Computed values

With HSE06, we obtain for Cd3Zn2SeS3Te [Cm] a calculated E_gap of 1.34 eV.
Calculations on CuAlTe2 [Pm] (at 0.5 GPa) with HSE06+D3(BJ) (remark: doubtful) yield a calculated E_gap of 1.04 eV. In the lab, CuAlTe2 (I-42d) at ambient pressure shows a band gap of 2.06 eV (approximate).
With BEEF-vdW, we obtain for Cu2HgSnS4 [I-42m] (+1.5% biaxial strain in the (001) plane) a calculated E_gap of 0.00 eV. Experiment gives unstrained Cu2HgSnS4 (I-42m) a band gap of 0.83 eV (powder, UV/Vis/NIR diffuse reflectance).
Calculations on Cd3Zn2Te5 [R3m] (+3% uniaxial strain along [11-20], other dimensions held) with HSEsol yield a calculated E_gap of 1.47 eV. In experiments on Zn0.40Cd0.60Te (alloy, F-43m), the band gap is 1.84 eV (film, 4.5 K, exciton photoluminescence plus binding energy).
Calculations on Mg6LaZr [P4/mmm] with HISS yield a calculated E_gap of 0.00 eV.
Calculations on Ti2SnC [R3m] with vdW-DF2 yield a calculated E_gap of 0.00 eV.
Calculations on AlN (-1.5% biaxial strain in the (11-20) plane) with HSE06 yield a calculated E_gap of 5.73 eV. Measurements on unstrained AlN (2H, P63mc) find a band gap of 6.2 eV (300 K).
Calculations on CsVAs2 [Fd-3m] with HSE06 yield a calculated E_gap of 0.00 eV.
Calculations on YCuMnGe2 [I-4m2] (+0.75% uniaxial strain along [110]) with HSE06 yield a calculated E_gap of 0.00 eV.
With HSE06, we obtain for ZrTiPt [P4/nmm] a calculated E_gap of 0.00 eV.
Calculations on Ga5Al2P3Sb4 [R3m] (+3% biaxial strain in the (0001) plane) with AM05 yield a calculated E_gap of 0.00 eV.
Calculations on Ti6AlGaC2 [Fm-3m] with HSEsol yield a calculated E_gap of 0.00 eV.
With DD-r2SCANH, we obtain for CuPbAsO4 [P-1] (+0.75% biaxial strain in the (001) plane) (remark: doubtful: a label or description may not fit the structure that was computed) a calculated E_gap of 4.08 eV.
With r2SCANh, we obtain for C6H4ClNO2 [P1] (at 4 GPa) a calculated E_gap of 3.68 eV.
With HSE06, we obtain for Rh2In3 [P-3m1] (-0.8% uniaxial strain along [0001]) a calculated E_gap of 0.00 eV.
Calculations on NaN3 [R-3m] (started as R-3m) with r2SCAN yield a calculated E_gap of 4.43 eV.
Calculations on Sn2Ge3C [Imm2] with HSE06 yield a calculated E_gap of 0.00 eV.
With r2SCAN, we obtain for Cs2NaIrCl6 [Fm-3m] a calculated E_gap of 1.93 eV.
Calculations on CaB2GeO6 [R-3] with HISS yield a calculated E_gap of 7.72 eV.
With BLYP, we obtain for Mg4ZnSe5 [R3m] a calculated E_gap of 1.75 eV.
Calculations on BaAg2MoS4 [I222] with HSE06 (remark: not the ground state) yield a calculated E_gap of 1.18 eV.
Calculations on Mn2P [P4/nmm] with LAK (remark: not the ground state) yield a calculated E_gap of 0.00 eV. In the lab, Mn2P (P-62m) shows a band gap of 0 eV (a metal, no gap).
Calculations on TiSn2S3Se3 [P3m1] with B1WC yield a calculated E_gap of 1.02 eV.
Calculations on SrZn2 [Cmmm] with HSE06 yield a calculated E_gap of 0.00 eV.